Cu₂BiSb in P6̄m2, no. 187 was studied in PBEsol+D3(BJ), where its density of states within about 0.2 eV of the Fermi energy equals 0.422 states/eV per atom and its Fermi velocity averaged over the Fermi surface equals 7.807 10⁵ m/s.
Within r2SCAN meta-GGA, Pb2F3Cl in R3m (remark: doubtful) is found to have a hole conductivity effective mass (directional harmonic mean) of 3.878 m₀.
GaAlAs2 in P-4m2 (-1.5% biaxial strain in the (001) plane) was studied in GW (G₀W₀@PBE), where its theoretical direct gap Eg,dir equals 1.886 eV.
Within HSEsol, a sheet of HfZrSnSe6 is found to have a theoretical direct gap Eg,dir of 1.216 eV.
MnCoNi₂ in Pmmm, no. 47 ((010)-plane biaxial strain: +1.5%) was studied in PET-OMat-S (machine-learned potential), where its atomic volume equals 11.5 Å³ per atom.
Within PET-OMAD-S (machine-learned potential), Hf₃NbO₈ in Pmm2, no. 25 is found to have an atomic volume of 10.7 Å³ per atom.
Within DFT (PBE), Sr₂HfNbO₆ in P4/mmm, no. 123 is found to have a density of states within about 0.2 eV of the Fermi energy of 0.277 states/eV per atom.
Within DFT (PBEsol), Cd5ZnSe6 in P-3m1 is found to have a theoretical energy gap of 0.00 eV.
PNbS4 in I-4 (+2% biaxial strain in the (001) plane) was studied in SevenNet-l3i5 (machine-learned potential), where its E_strained − E_unstrained equals 1.046 meV/atom and its ⟨σ∥⟩ (tension positive) equals 0.281 GPa.
HfNb₄N₅ in Immm, no. 71 was studied in revPBE, where its density of states within about 0.2 eV of the Fermi energy equals 0.350 states/eV per atom.
Within r2SCAN meta-GGA, cubic GeTe in Fm3̄m, no. 225 is found to have an a of 5.975 Å, a crystal density of 6.236 g/cc and an avg. NN distance rNN of 2.987 Å. In experiments on GeTe (Fm-3m), a = 6.02 Å (cubic) and the density is 6.14 g/cm³ (halite).
Within vdW-DF-cx, InGe2GaSe5 in P3m1 (remark: doubtful) is found to have a density of states within about 0.2 eV of the Fermi energy of 0.100 states/eV per atom.
Within DFT (PBE), anti-Ruddlesden-Popper Ba₄Sb₂O in I4/mmm, no. 139 (+3% uniaxial strain parallel to [110]) is found to have an E_strained − E_unstrained of 5.406 meV/atom and a uniaxial stress σ (positive in tension) of 1.579 GPa.
Within DFT-LDA, CsNO in Amm2, no. 38 is found to have an atomic volume of 19.0 Å³ per atom.
Within DFT (PBE), Co₃Ni₂Si₁₀ in C2/m, no. 12 (+3% uniaxial strain parallel to [010]) is found to have an a of 12.57 Å, a unit-cell edge length b of 3.914 Å, a c-axis length of 9.258 Å, a crystal density of 4.853 g/cc, an avg. NN distance rNN of 2.311 Å and a shortest center-to-vertex distance in the Ni coordination polyhedron of 2.331 Å.
LaRh₃Si₂ in P6/mmm, no. 191 was studied in DFT (PBEsol) (remark: doubtful), where its density of states within about 0.2 eV of the Fermi energy equals 0.249 states/eV per atom.
Within HSE06@PBE, a sheet of Sn2SO (+2% biaxial strain in its plane) is found to have a theoretical energy gap of 2.21 eV.
SrLa₂Cu₂O₆ in I4/mmm, no. 139 was studied in DFT (PBE), where its E_form equals -2.34 eV atom⁻¹.
CaSrO₄ in I422, no. 97 (+3% uniaxial strain parallel to [001]) was studied in optB86b-vdW, where its theoretical energy gap equals 2.49 eV.
Within r2SCAN+D3(BJ), Sn in P6₃/mmc, no. 194 is found to have a density of states within about 0.2 eV of the Fermi energy of 0.020 states/eV per atom and an energy relative to the diamond cubic phase of 6.71 meV/atom.
wurtzite AlN in P63mc (+1% uniaxial strain along [0001]) was studied in MEAM (force field), where its atomic volume equals 10.5 Å³ per atom. Experiment gives unstrained AlN (P63mc) a volume of 10.43 Å³/atom (diffraction).
NbCrRu₂N₄ in P3m1, no. 156 was studied in DFT (PBEsol), where its atomic volume equals 9.7 Å³ per atom.
MgS in F4̄3m, no. 216 (+1.5% uniaxial strain parallel to [111]) was studied in SCAN, where its E_strained − E_unstrained equals 1.340 meV/atom and its uniaxial stress σ (positive in tension) equals 1.299 GPa.
Within DFT (PBE), Sr2Fe2O5 in Ima2 (spins alternating (100) planes) (remark: doubtful) is found to have a density of states within about 0.4 eV of the Fermi energy of 0.269 states/eV per atom, a spin polarization near EF of 17.01 % and a total energy with respect to the ferromagnetically initialised solution of -118.6 meV per Fe atom.